| Formula | Space group | System | Method | Result | expt. |
|---|---|---|---|---|---|
| Pb2STe | R-3m | Bi substituting for Te, 1 in 7 | SevenNet-0 (machine-learned potential) | substitution energy E$_{sub}$ 1.23 eV | - |
| orthorhombic Ta$_{3}$N$_{5}$ | - | - | WC | V/N 12.7 Å³ per atom | volume = 12.82 Å³/atom (diffraction) |
| beta-InSe | P6$_{3}$/mmc | two-dimensional crystal, 2L | r²SCAN+D3(BJ)-ATM | conduction-band effective mass 0.17 m0 | - |
| Fe$_{2}$AsI | P4mm | - | HSE03 | highest spin magnetic moment among all atomic sites 3.060 μB | - |